First-principles data

Q: What does r2SCAN meta-GGA give for Ac$_{2}$O$_{3}$ (space group P-3m1, no. 164)?
A: The elastic shear modulus is 40 GPa and the Young's modulus of elasticity is 107 GPa.

Q: What does r2SCAN meta-GGA give for ZnBe$_{2}$S$_{3}$ (space group Imm2, no. 44)?
A: The elastic shear modulus is 56 GPa and the Young's modulus of elasticity is 138 GPa.

Q: What does r2SCAN meta-GGA give for PtRhO$_{2}$N (space group P2$_{1}$/c, no. 14)?
A: The elastic shear modulus is 127 GPa and the Young's modulus of elasticity is 329 GPa.

Task: estimate the r2SCAN meta-GGA result for RhOF (space group P2$_{1}$3, no. 198).
Answer: elastic shear modulus 103 GPa and Young's modulus of elasticity 266 GPa

Q: What does r2SCAN meta-GGA give for AcSi$_{2}$P$_{2}$N$_{7}$ (space group Pmn2$_{1}$, no. 31)?
A: The elastic shear modulus is 100 GPa and the Young's modulus of elasticity is 240 GPa.

Q: What does r2SCAN meta-GGA give for layered hexagonal MgMoN$_{2}$?
A: The elastic shear modulus is 202 GPa and the Young's modulus of elasticity is 483 GPa.

Q: What does r2SCAN meta-GGA give for SrBe$_{2}$Si$_{2}$O$_{7}$ (space group Pmn2$_{1}$, no. 31)?
A: The elastic shear modulus is 63 GPa and the Young's modulus of elasticity is 150 GPa.

Task: estimate the r2SCAN meta-GGA result for MgO (space group Fm-3m).
Answer: elastic shear modulus 135 GPa and Young's modulus of elasticity 319 GPa
In the lab, MgO (Fm-3m) shows a shear modulus of 131 GPa and a Young's modulus of 320 GPa (cubic).

Task: estimate the r2SCAN meta-GGA result for B-Ta$_{2}$O$_{5}$.
Answer: elastic shear modulus 78 GPa and Young's modulus of elasticity 197 GPa
As measured, Ta2O5 (phase not stated) has a shear modulus of 58 GPa (effective C44 of textured sputtered film, surface acoustic waves) and a Young's modulus of 140 GPa (deposited film).

Task: estimate the r2SCAN meta-GGA result for MnP-type WP.
Answer: elastic shear modulus 129 GPa and Young's modulus of elasticity 326 GPa

Q: What does r2SCAN meta-GGA give for La3CuSnS7 (space group P63)?
A: The elastic shear modulus is 27 GPa and the Young's modulus of elasticity is 71 GPa.

Task: estimate the r2SCAN+rVV10 result for K3BP2 (space group Immm).
Answer: elastic shear modulus 7 GPa and Young's modulus of elasticity 19 GPa

Q: What does r2SCAN meta-GGA give for CoAcO$_{3}$ (space group Pm-3m, no. 221) (no spin)?
A: The elastic shear modulus is 136 GPa and the Young's modulus of elasticity is 335 GPa.

Task: estimate the r2SCAN meta-GGA result for beta-MnO$_{2}$ (space group P4$_{2}$/mnm, no. 136).
Answer: elastic shear modulus 118 GPa and Young's modulus of elasticity 308 GPa

Q: What does r2SCAN meta-GGA give for Th$_{2}$N$_{2}$Se (space group P-3m1, no. 164)?
A: The elastic shear modulus is 63 GPa and the Young's modulus of elasticity is 162 GPa.

Q: What does r2SCAN meta-GGA give for SnSi$_{10}$N$_{12}$ (space group I-43m, no. 217)?
A: The elastic shear modulus is 113 GPa and the Young's modulus of elasticity is 284 GPa.

Q: What does r2SCAN meta-GGA give for Mg$_{2}$HfNb$_{6}$O$_{11}$ (space group P-3m1, no. 164)?
A: The elastic shear modulus is 96 GPa and the Young's modulus of elasticity is 249 GPa.

Task: estimate the r2SCAN meta-GGA result for BeAl2O4 (space group Fd-3m).
Answer: elastic shear modulus 167 GPa and Young's modulus of elasticity 402 GPa
In the lab, BeAl2O4 (chrysoberyl) shows a shear modulus of 160 GPa (single crystal, 298 K, isotropic aggregate value). In the lab, BeAl2O4 (chrysoberyl, Pnma) shows a Young's modulus of 470 GPa (single crystal, approximate value).

Q: What does VASP (PBE) with the Peierls-Nabarro model give for strained Mo–50W (glide component −0.5%, normal component +1%)?
A: The modulus of rigidity is 142 GPa, the shear elastic constant C′ is 158 GPa and the lattice friction stress at 0 K is 4.43 GPa.

Task: estimate the r2SCAN meta-GGA result for brown phase BaNd$_{2}$CuO$_{5}$.
Answer: elastic shear modulus 66 GPa and Young's modulus of elasticity 170 GPa

Q: What does r2SCAN meta-GGA give for Ir$_{3}$In$_{2}$Ga$_{2}$ (space group P4/mmm, no. 123)?
A: The elastic shear modulus is 73 GPa and the Young's modulus of elasticity is 193 GPa.